{"formula": "ordered MgSn0.5Si0.5N2", "sg": "I-42m", "case": "at 10 gigapascals", "xc": "DFT-HSE06", "calculated min. direct gap [eV]": 3.606}
{"formula": "LuNaPo2", "sg": "R-3m", "case": "uniaxially strained by +0.8% along [11-20]", "xc": "DFT-HSE06", "calculated min. direct gap [eV]": 2.036}
{"formula": "LuScO2S", "sg": "P4mm", "xc": "TASK", "calculated min. direct gap [eV]": 4.413}
{"formula": "Al6As5Sb", "sg": "P-4m2", "case": "at 3 GPa", "xc": "r2SCANh", "calculated min. direct gap [eV]": 1.819}
{"formula": "Hg3S2Se", "sg": "P31m", "case": "cell parameters taken from Cd3S2Se", "xc": "r2SCAN0", "calculated min. direct gap [eV]": 1.098}
{"formula": "TaNO", "sg": "C2/m", "case": "under biaxial strain of -2.4% in the (100) plane", "xc": "DD-r2SCANH", "calculated min. direct gap [eV]": 3.821, "experimental value": "unstrained TaNO (C2/m): smallest direct gap 2.59 eV (powder, optical)"}
{"formula": "InRb2CsBr4", "sg": "P2/m", "case": "ε = +3.6% along [010], all other strain components zero", "xc": "DFT-HSE06", "calculated min. direct gap [eV]": 4.132}
{"formula": "Al2ZnSe4", "sg": "I-42m", "xc": "DFT-PBEsol", "calculated min. direct gap [eV]": 1.996, "experimental value": "Al2ZnSe4 (I-4): band gap 3.52 eV (13 K, optical energy gap)"}
{"formula": "KTaAs2", "sg": "I-42d", "case": "+1.6% biaxial strain in the (001) plane", "xc": "GW (G₀W₀@HSE06)", "calculated min. direct gap [eV]": 1.255}
{"formula": "Mg7CdO8", "sg": "R-3m", "case": "on the lattice of Mg7ZnO8", "xc": "DFT-HSE06", "calculated min. direct gap [eV]": 4.408}
{"formula": "Au2S", "sg": "Pn-3m", "case": "uniaxially strained by -0.8% along [111]", "xc": "WC", "remark": "doubtful: the result may owe much to the strain of another method's geometry", "calculated min. direct gap [eV]": 1.812}
{"formula": "Zn2SSe", "sg": "P3m1", "case": "+2.25% uniaxial strain along [0001]", "xc": "HLE17", "calculated min. direct gap [eV]": 2.385}
{"formula": "ordered Sn0.125Ge0.125Si0.75", "sg": "P-42m", "case": "(001) in-plane biaxial strain of +2.4%, no out-of-plane cell relaxation", "xc": "WC", "calculated min. direct gap [eV]": 0.199}
{"formula": "Zn4BeSe5", "sg": "I-4m2", "xc": "DFT-PBEsol", "calculated min. direct gap [eV]": 1.609}
{"formula": "MgSeO4", "sg": "I-4", "case": "+1.5% biaxial strain in the (001) plane, other dimensions held", "xc": "DFT-HSE06", "calculated min. direct gap [eV]": 6.251}
{"formula": "CsYBiH", "sg": "P3m1", "xc": "DFT-HSE06", "calculated min. direct gap [eV]": 2.499}
{"formula": "ordered AlAs0.5Sb0.5", "sg": "P3m1", "case": "under biaxial strain of -2.4% in the (10-10) plane", "xc": "DFT-HSE06", "calculated min. direct gap [eV]": 0.741}
{"formula": "La2AgC3O9F", "sg": "P-6m2", "xc": "DFT-HSE06", "calculated min. direct gap [eV]": 4.869}
{"formula": "ordered Rb0.5Li0.5Br", "sg": "Immm", "case": "uniaxially strained by +0.75% along [100]", "xc": "DD-r2SCANH", "calculated min. direct gap [eV]": 7.290}
{"formula": "Zn2HgCd3Te6", "sg": "Cm", "case": "under biaxial strain of +2% in the (100) plane", "xc": "r2SCAN+SOC", "calculated min. direct gap [eV]": 0.591}
{"formula": "TiKO3", "sg": "C2/m", "case": "cell parameters taken from KHfO3", "xc": "HSEsol+SOC", "calculated min. direct gap [eV]": 3.239}
{"formula": "InGa3N4", "sg": "P-43m", "case": "-1% uniaxial strain along [110]", "xc": "CAM-B3LYP", "calculated min. direct gap [eV]": 5.040, "experimental value": "In0.25Ga0.75N (alloy, wurtzite, P63mc): band gap 2.71 eV (film, spectroscopic ellipsometry)"}
{"formula": "SnAg2MgS4", "sg": "P-42m", "case": "under biaxial strain of -3% in the (001) plane", "xc": "DSH", "calculated min. direct gap [eV]": 2.266}
{"formula": "Sr2TlTaO6", "sg": "Fm-3m", "xc": "DD-r2SCANH", "calculated min. direct gap [eV]": 5.597}